WC predicts that Pd8Ge3Si in Pmm2 (remark: doubtful: it includes the strain energy of another functional's geometry) has a ΔH_f of -0.5 eV per atom.
LDA gives a sheet of TaRhS4 a computed VBM–CBM gap of 0.3 eV.
PBE predicts that Co2Ag2AlAs in P3m1 (+4.5% uniaxial strain parallel to [0001]) has a computed VBM–CBM gap of 0.0 eV.
PBE+D3(BJ) gives Hg6Si2O7 in C2/m (-0.8% uniaxial strain parallel to [100]) a largest Si–ligand distance in the first coordination shell of 1.659 Å and a strain averaged over the two transverse directions of 0.353 %.
r²SCAN gives SnPbGe2 in Pmn21 (-2% biaxial strain in the (001) plane) a largest Pb–ligand distance in the first coordination shell of 2.725 Å and an ε_⊥ (normal to the (001) plane) of 1.851 %.
MACE-MPA-0 (machine-learned potential) gives Th2Cu in I4/mcm a volume per atom of 26 Å³ per atom. When Th2Cu (I4/mcm) is measured, the volume is 26.00 Å³/atom (diffraction).
r²SCAN+rVV10 gives BaSnS2 in P21/c (+1% uniaxial strain parallel to [010]) a computed direct gap E_g,dir of 2.066 eV. Experiment gives unstrained BaSnS2 (monoclinic, P21/c) a band gap of 2.4 eV.
PBEsol gives ZnSiTe3 in R3c (remark: doubtful: it includes the strain energy of another functional's geometry) a ΔH_f of 0.0 eV per atom.
PET-OMAD-S (machine-learned potential) gives fluorite-type AuAl2 (+1% strain along the [111] axis, no transverse cell relaxation) an elastic strain energy of 0.880 meV per atom and a longitudinal stress in uniaxial tension (+) or compression (−) of 1.572 GPa.
PBE gives Hg2CrO4 in I4/mmm (remark: doubtful) a maximum local spin moment of 0.845 Bohr magnetons.
PBEsol gives WMoO6 in P4cc (5 GPa) a volume per atom of 13 Å³ per atom.
PBEsol gives PdIr3GeSi3 in Pm a DOS within ~0.2 eV of E_F of 0.236 states/eV per atom.
r²SCAN predicts that pyrite-type PtSb2 ((001)-plane biaxial strain: +3%) has a DOS within ~0.4 eV of E_F of 0.192 states/eV per atom, an elastic strain energy of 32.54 meV per atom and a direction-averaged in-plane stress σ_ip (positive for tension) of 7.018 GPa.
PBE gives HfZr2SnO8 in P-4m2 an average electron effective mass of 0.46 m_0.
PBEsol predicts that β-SiC (+2% (001) biaxial strain, out-of-plane dimension fixed) has an elastic strain energy of 12.96 meV per atom and a direction-averaged in-plane stress σ_ip (positive for tension) of 9.715 GPa.
PBEsol predicts that wurtzite CdTe in P63mc (wurtzite-type initial configuration) has an isotropic shear modulus μ (Hill approximation) of 13.80 GPa, a Young's modulus (Voigt–Reuss–Hill average) of 37.31 GPa, an elastic constant C11 of 61.01 GPa, an elastic constant C12 of 34.98 GPa and an elastic constant C13 of 28.31 GPa. Experiment gives CdTe (F-43m) a shear modulus of 14.2 GPa and a Young's modulus of 37.3 GPa.